DFT results

When GeO$_{3}$Zn ilmenite is calculated with PET-MAD-S 1.6 (machine-learned potential), the mean atomic volume is 9.9 Å^3/atom.

When Pb2SnSeTe2 (space group P-3m1) is calculated with PET-OMat-S (machine-learned potential), the mean atomic volume is 32.8 Å^3/atom.

When AgCl$_{4}$Li$_{3}$ (space group R$\bar{3}$m) is calculated with DFT-PBEsol, the mean atomic volume is 17.4 Å^3/atom.

When SnPbSi4Ge6 (space group P1) is calculated with PET-OMat-S (machine-learned potential), the mean atomic volume is 24.7 Å^3/atom.

We ran DFT-PBEsol on 2H-AlP and found that its mean atomic volume is 20.5 Å^3/atom.

When HgSeTe$_{2}$Zn$_{2}$ (space group P3m1) is calculated with PET-MAD-S 1.6 (machine-learned potential), the mean atomic volume is 28.8 Å^3/atom.

We ran DFT-PBE on CrN$_{2}$W (space group I4mm) and found that its mean atomic volume is 11.0 Å^3/atom.

When AlIn$_{3}$O$_{6}$ (space group R3) is calculated with MACE-MPA-0 (machine-learned potential), the mean atomic volume is 11.9 Å^3/atom.

When AsGa$_{2}$N (space group P3m1) is calculated with DFT-PBEsol, the mean atomic volume is 16.6 Å^3/atom.

We ran Tersoff (force field) on AsGa and found that its mean atomic volume is 22.6 Å^3/atom. In the lab, it shows a volume of 22.59 Å³/atom (diffraction).

When AlInPSb (space group P3m1) is calculated with SevenNet-0 (machine-learned potential), the mean atomic volume is 27.4 Å^3/atom.

When BaPbHfZrO6 (space group Pmmm) is calculated with DFT-PBEsol, the mean atomic volume is 14.2 Å^3/atom.

When AlIn$_{2}$P$_{2}$Sb (space group Imm2) is calculated with DFT-PBEsol, the mean atomic volume is 26.5 Å^3/atom.

When HfSi$_{4}$Zr (space group Amm2) is calculated with DFT-PBE, the mean atomic volume is 16.6 Å^3/atom.

When zinc-blende InP (space group F-43m) is calculated with DFT-r2SCAN, the mean atomic volume is 25.8 Å^3/atom. Experiment gives it a volume of 25.41 Å³/atom (diffraction).

When FeAg3 (space group Pm-3m) is calculated with DFT-PBEsol (remark: not the ground state), the mean atomic volume is 15.7 Å^3/atom.